Calculated properties

| Compound | Space group | System | Method | Remark | Result | observed |
|---|---|---|---|---|---|---|
| Ca4Mn3Zn | Pmm2 | - | DFT (PBEsol) | - | magnetization M 1.28 μ_B/atom | - |
| Cs4CdZnGe2 | C2/m, #12 | (001) in-plane biaxial strain of +3% | HSE06 hybrid DFT | - | calculated smallest direct gap 0.774 eV | - |
| Ti2Nb3Co5 | P4/mmm, #123 | - | r2SCAN meta-GGA | - | formation energy per atom -0.11 eV/atom | - |
| Ca2PbCl6 | P-31c, #163 | - | r²SCAN+D3(BJ) | - | harmonic mean of the directional hole effective masses 4.019 mₑ; ΔE relative to the P-31m ordered structure (67% unlike pairs) -0.899 meV atom⁻¹ | - |
| VIr4Pd3 | I4/mmm, #139 | - | v2-sregTM | - | density of electronic states g(E) within roughly 0.2 eV on either side of the Fermi level 0.891 states/eV per atom | - |
| scheelite strontium tungstate | - | sheared by +1.5% between the [001] and [100] axes | r2SCAN meta-GGA | - | harmonic mean of the directional hole effective masses 2.514 mₑ; total energy per atom referenced to zero strain 0.364 meV atom⁻¹; shearing stress (τ) 0.523 GPa | - |
| Ba4Al6O12Te | I-43m, #217 | - | MACE-MPA-0 (machine-learned potential) | - | VRH shear modulus G 39.56 GPa; Young's modulus E in the Hill approximation 102.3 GPa; single-crystal elastic constant C11 121.9 GPa; single-crystal elastic constant C12 62.30 GPa; single-crystal elastic constant C44 47.80 GPa; ν_VRH 0.293 | - |
| ordered Hg0.4Zn0.6Te | R3m, #160 | - | Stillinger-Weber (force field) | - | lowest ω_opt(Γ) (< 0 if imaginary) 23.59 1/cm | - |
| LuRu | Pm-3m, #221 | - | DFT (PBEsol) | - | bulk modulus B0 140 GPa | - |
| SrTiNiAs2 | F222, #22 | - | BEEF-vdW | doubtful: it includes the strain energy of another functional's geometry | energy relative to the I-4m2 ordering 56.82 meV atom⁻¹ | - |
| CdZrN2 | I41/amd, #141 | +0.5% [001] uniaxial strain | HSE06 hybrid DFT | - | volume per atom 12.9 A^3/atom | - |
| Sc2CuC2 | C2/m, #12 | -2% [001] uniaxial strain | r2SCAN meta-GGA | - | calculated band gap Eg 0.00 eV | - |
| CH6N3O4Re | P-1, #2 | - | r²SCAN+D3(BJ) | doubtful: two programs disagree under rVV10 | smallest first-neighbour distance of oxygen 1.737 Å | - |
| V3CrN4 | R-3m | - | SevenNet-l3i5 (machine-learned potential) | - | volume per atom 8.9 A^3/atom | - |
| MgAu2F12 | P-4m2 | - | PET-MAD-S 1.6+D3(BJ) (machine-learned potential) | - | formation energy per atom -1.45 eV/atom | - |
| Fr3CuAg2As2 | C2/m, #12 | - | PET-MAD-S 1.6 (machine-learned potential) | - | formation energy per atom -0.33 eV/atom | - |
| Zr4VMo5Ir2 | Amm2 | - | MS1 | - | density of electronic states g(E) within roughly 0.4 eV on either side of the Fermi level 0.783 states/eV per atom | - |
| Al3B3Sb4As2 | P3m1 | - | SG4 | - | formation energy per atom 0.29 eV/atom | - |
| Co4AuGa5 | P4/mmm | - | DFT (PBEsol) | - | formation energy per atom -0.27 eV/atom | - |
| Al3B3N3SbP2 | P31m, #157 | (0001) in-plane biaxial strain of +1.5% | GW (G₀W₀@HSE06) | - | photon energy at which the absorption coefficient reaches 10 μm⁻¹ 3.642 eV; power reflection coefficient at 589 nm 22.63 %; index of refraction n for 589 nm light 2.814; extinction coefficient at 589 nm 0.027; index of refraction n for 193 nm light 2.647; extinction coefficient at 193 nm 1.714 | - |
| N (nitrogen) | P63/mmc, #194 | 1 GPa | DFT-LDA | - | electron band mass 1.35 mₑ | - |
| SiO2 | P212121 | +0.5% biaxial strain in the (001) plane | r2SCAN meta-GGA | - | harmonic mean of the directional hole effective masses 1.789 mₑ | - |
| Ag4Co3IrTe8 | R-3m, #166 | (0001) in-plane biaxial strain of -1% | r2SCAN meta-GGA | - | volume per atom 25.3 A^3/atom | - |
| HfZr2S2Te3Se | Cm, #8 | Cm ordering, 38% unlike pairs | r²SCAN+D3(BJ) | - | volume per atom 27.3 A^3/atom | - |
| Mo2NbVSe8 | Pmm2 | - | rVV10 | - | density of electronic states g(E) within roughly 0.4 eV on either side of the Fermi level 0.585 states/eV per atom; spin polarisation near the Fermi level -7.14 %; largest on-site spin moment 0.534 μ_B | - |
| CsEuTe2 | P63/mmc | +1.2% uniaxial strain along [0001] | PBEsol+SOC | - | density of electronic states g(E) within roughly 0.2 eV on either side of the Fermi level 1.411 states/eV per atom; largest on-site spin moment 6.315 μ_B; largest orbital moment magnitude on any atom 0.629 μ_B | - |
| C6F6 | P21/c, #14 | - | r²SCAN+D3(BJ) | - | formation energy per atom -0.96 eV/atom | - |
| RbCuGe2 | P42/mmc, #131 | - | DFT (PBEsol) | doubtful: two programs disagree under PBEsol | volume per atom 40.0 A^3/atom | - |
| SrCaZr2O6 | P4/mmm, #123 | - | LDA (VWN) | - | calculated band gap Eg 3.23 eV | - |
| RbYbSe2 | R-3m, #166 | (0001) in-plane biaxial strain of +1% | HSE06 hybrid DFT | doubtful: two programs disagree under PBEsol | cell length a 4.192 Å; average distance from each atom to its closest neighbor 2.997 Å; smallest first-neighbour distance of selenium 2.852 Å; maximum first-shell bond length around selenium 2.852 Å | unstrained RbYbSe2 (R-3m): a = 4.137, c = 23.643 Å (single crystal, 200 K, single-crystal X-ray diffraction) |
| ordered CoSi0.5Ge0.5 | Cm, #8 | - | DFT (PBEsol) | - | volume per atom 12.1 A^3/atom | - |
| GaPO4 (gallium orthophosphate) | P6222, #180 | - | DFT (PBEsol) | - | volume per atom 15.1 A^3/atom | GaPO4 (P3121): volume = 12.60 Å³/atom (173 K, diffraction) |